Computed values

Ge2Si5 (I-4m2) by DFT-PBEsol → calculated widest DOS gap near the Fermi level EF 0.327 eV, calculated energy gap between occupied and unoccupied states 0.327 eV
Ga4Al2BP7 (R3m), B_P^0 center (site 1 of 7), 56-atom supercell by hybrid DFT (HSE06) → calculated widest DOS gap near the Fermi level EF 0.845 eV, calculated energy gap between occupied and unoccupied states 0.000 eV
Ag5PO4Se (P4/nmm), Sb substituting for P, 1 in 4 by HISS → calculated widest DOS gap near the Fermi level EF 1.632 eV, calculated energy gap between occupied and unoccupied states 1.632 eV
strontium tin oxide (SrSnO3) (Cmcm), Bi_Sn center, substituted fraction x = 1/6 by hybrid DFT (HSE06) → calculated widest DOS gap near the Fermi level EF 1.255 eV, calculated energy gap between occupied and unoccupied states 0.454 eV, net magnetic moment of the simulation cell (spin only) 1 μ_B, highest spin moment of any atom 0.155 μ_B; vs expt.: undoped SrSnO3 (perovskite, Pnma): optical gap = 4.06 eV
HfZrTi2S8, Sb_Ti center in a sheet, substituted fraction x = 1/6 by DFT (r2SCAN) → calculated widest DOS gap near the Fermi level EF 0.272 eV, calculated energy gap between occupied and unoccupied states 0.000 eV
InAt3 (C2/m), Hg substituting for In, 1 in 8 by WC → calculated widest DOS gap near the Fermi level EF 0.727 eV, calculated energy gap between occupied and unoccupied states 0.000 eV
tribarium tungstate (Ba3WO6) (C2/m), As_O center (3-fold site), substituted fraction x = 1/24 by hybrid DFT (HSE06) → calculated widest DOS gap near the Fermi level EF 1.680 eV, calculated energy gap between occupied and unoccupied states 1.680 eV, net magnetic moment of the simulation cell (spin only) 1 μ_B, highest spin moment of any atom 0.514 μ_B
H3Sn2PCO3Cl2 (P-1) by hybrid DFT (HSE06) → calculated widest DOS gap near the Fermi level EF 4.228 eV, calculated energy gap between occupied and unoccupied states 4.228 eV
ilmenite-type zinc metasilicate, Au_Zn center, substituted fraction x = 1/8 by hybrid DFT (HSE06) → calculated widest DOS gap near the Fermi level EF 2.121 eV, calculated energy gap between occupied and unoccupied states 1.552 eV, net magnetic moment of the simulation cell (spin only) 1 μ_B, highest spin moment of any atom 0.602 μ_B
CsRbTl2I4 (P2/m), Cs_Rb^0 center, 32-atom supercell by HISS → calculated widest DOS gap near the Fermi level EF 3.962 eV, calculated energy gap between occupied and unoccupied states 3.962 eV
In4Al3Sb7 (Cm), Bi_Sb center (site 5 of 7), substituted fraction x = 1/21 by M05 → calculated widest DOS gap near the Fermi level EF 1.728 eV, calculated energy gap between occupied and unoccupied states 1.728 eV
antifluorite dilithium oxide, Mo_Li center, substituted fraction x = 1/32 by hybrid DFT (HSE06) → calculated widest DOS gap near the Fermi level EF 2.358 eV, calculated energy gap between occupied and unoccupied states 2.358 eV, net magnetic moment of the simulation cell (spin only) 5 μ_B; vs expt.: undoped Li2O (Fm-3m): optical gap = 6.6 eV (optical absorption)